Computed values

formula & space group & system & method & calculated VBM–CBM gap [eV] & experiment \\
\hline
BiHS & #156 & - & HSE06+D3(BJ) & 0.24 & - \\
AuPd$_{9}$Sn$_{2}$ & #164 & keeping the Ni$_{9}$AuSn$_{2}$ lattice & hybrid DFT (HSE06) & 0.00 & - \\
MoCrGaC & P-3m1 & - & hybrid DFT (HSE06) & 0.00 & - \\
Al$_{2}$LaPdPt & #129 & - & DFT (PBEsol) & 0.00 & - \\
Ba3Mn2O7 & Imm2 & - & DFT (r2SCAN) & 0.40 & - \\
AlAuLa & #187 & - & hybrid DFT (HSE06) & 0.00 & - \\
BaBi$_{2}$Se$_{6}$ & #162 & - & LDA (VWN) & 0.00 & - \\
CdHg$_{3}$MgTe$_{5}$ & #160 & under 1.5 GPa & SCAN & 0.00 & - \\
C$_{4}$H$_{12}$CuN$_{2}$O$_{4}$ & #14 & under 2 GPa & PBEsol+DMFT & 3.07 & - \\
MgAgAs-type ErNiSb & - & +2% biaxial strain in (110), no Poisson relaxation & DFT (r2SCAN) & 0.00 & - \\
GaN$_{6}$Sc$_{5}$ & #12 & +3% biaxial strain parallel to (001) & PBE0-1/3 & 2.71 & - \\
O$_{4}$Sn$_{3}$ & #14 & +1.5% biaxial strain parallel to (100) & SG4 & 1.76 & O4Sn3 (P21/c): band gap 2.61 eV (nanostructure, diffuse reflectance) \\
Al$_{2}$AsN & #166 & - & hybrid DFT (HSE06) & 0.00 & - \\
S$_{3}$SeTe$_{2}$Zn$_{6}$ & #8 & - & hybrid DFT (HSE06) & 1.67 & - \\
ordered Sn$_{0.5}$Ge$_{0.5}$Se & #31 & - & TPSS & 0.55 & - \\
Cu$_{2}$SSiTe$_{3}$Zn & #7 & keeping the Cu$_{2}$CdSiTe$_{3}$S lattice & DFT (PBEsol) & 0.19 & - \\